DFT results

## PdNa$_2$C$_2$ (P-3m1)
PBEsol results
lattice constant a: 4.459 Å
c-axis lattice parameter: 5.211 Å
density ρ: 3.265 g/cc
average distance from each atom to its closest neighbor: 1.952 Å
shortest Pd–X distance (X in the first shell): 1.971 Å
distance from palladium to the furthest atom in its first coordination sphere: 1.971 Å
experimental value: a = 4.464 Å (powder diffraction)

## SnZnO$_2$ (Pm), -0.75% biaxial strain in the (001) plane
PBE results
lattice constant a: 3.570 Å
unit-cell parameter b: 3.413 Å
c-axis lattice parameter: 5.290 Å
density ρ: 5.749 g/cc
average distance from each atom to its closest neighbor: 2.034 Å
shortest O–X distance (X in the first shell): 1.982 Å

## In3Ga4AlAs8 (Pm), +1% biaxial strain in the (001) plane
PBE results
lattice constant a: 5.952 Å
unit-cell parameter b: 4.218 Å
c-axis lattice parameter: 16.71 Å
density ρ: 4.947 g/cc
average distance from each atom to its closest neighbor: 2.536 Å
shortest In–X distance (X in the first shell): 2.636 Å

## PbRbI$_2$Br (P4/mmm), at 2 GPa
PBEsol results
lattice constant a: 6.087 Å
c-axis lattice parameter: 5.657 Å
density ρ: 4.962 g/cc
average distance from each atom to its closest neighbor: 3.180 Å
shortest Rb–X distance (X in the first shell): 4.155 Å
distance from rubidium to the furthest atom in its first coordination sphere: 4.304 Å

## ReTiS$_2$Se$_2$ (Pm)
PBE+D3(BJ) results
lattice constant a: 5.829 Å
unit-cell parameter b: 3.175 Å
c-axis lattice parameter: 12.23 Å
density ρ: 6.695 g/cc
average distance from each atom to its closest neighbor: 2.432 Å
β (conventional cell): 91.16 degrees

## Ni2GeSi (Pmn21), +1.5% uniaxial strain along [001]
PBEsol results
lattice constant a: 3.347 Å
unit-cell parameter b: 5.251 Å
c-axis lattice parameter: 5.699 Å
density ρ: 7.232 g/cc
average distance from each atom to its closest neighbor: 2.297 Å
shortest Ni–X distance (X in the first shell): 2.258 Å

## hexagonal Nd$_2$O$_3$
PBEsol results
lattice constant a: 3.753 Å
c-axis lattice parameter: 5.920 Å
density ρ: 7.737 g/cc
average distance from each atom to its closest neighbor: 2.331 Å
experimental value: a = 3.82, c = 5.98 Å (La2O3 type), density 7.24 g/cm³ (hexagonal, 298 K)

## CoFe$_2$K$_3$F$_9$ (P4/mmm)
PBE+U results
lattice constant a: 4.183 Å
c-axis lattice parameter: 12.40 Å